formula & symmetry & system & experiment & method & remark & volume [Å3/atom] \\
\hline
orthorhombic Cr2B & - & +1.5% uniaxial strain along [100] & unstrained Cr2B (I4/mcm): volume = 9.67 Å³/atom (diffraction) & HSE06 & - & 9.1 \\
CdHgS2 & Pna21 & +1.5% biaxial strain in the (001) plane & - & PET-OMat-S (machine-learned potential) & - & 27.1 \\
CuZr & Cm & - & - & EAM (force field) & doubtful: it relaxed to a cell whose proportions differ from the given one's by over 8% & 18.2 \\
ZrSi5CGe5 & P3m1, trigonal & - & - & r²SCAN & - & 19.9 \\
CsCl-type MgO & - & at 8 GPa & MgO (Fm-3m) at ambient pressure: volume = 9.28 Å³/atom (77 K, diffraction) & AFQMC & - & 8.6 \\
C7H3F2P & P2_1/m, monoclinic & - & - & HSE06+D3(BJ) & doubtful: the cell isn't fully relaxed & 13.2 \\
CuAgIr4 & Amm2, orthorhombic & -2.4% uniaxial strain along [010] & - & MACE-MPA-0 (machine-learned potential) & - & 14.4 \\
Pb3MgSe2Te2 & Cmm2, orthorhombic & - & - & PBEsol & - & 30.2 \\
B5N3As2 & Cm, monoclinic & -2% biaxial strain in the (001) plane & - & MACE-MPA-0 (machine-learned potential) & doubtful: it relaxed to a cell whose proportions differ from the given one's by over 8% & 8.5 \\
In2CaSiO6 & Cc, monoclinic & -1.2% biaxial strain in the (001) plane & - & r²SCAN & - & 12.9 \\
La3Cu2Ge4 & C2/m & -1.2% uniaxial strain along [100] & - & r²SCAN & - & 22.3 \\
ZnAs2 & Pa-3 & - & ZnAs2 (P21/c): volume = 23.29 Å³/atom (diffraction) & PET-OMat-S (machine-learned potential) & - & 20.0 \\
CoIrLaSi2 & I-4m2, tetragonal & - & - & r²SCAN & - & 16.9 \\
AlMo2Ni3 & P4/mmm, tetragonal & - & - & PBEsol & - & 12.4 \\
Au6TiY & P1, triclinic & P1 order with 50% unlike pairs & - & PBEsol & - & 17.8 \\
Be5Hg3S7Se & P3m1, trigonal & +0.8% biaxial strain in the (10-10) plane & - & PET-MAD-S 1.6+D3(BJ) (machine-learned potential) & - & 18.4 \\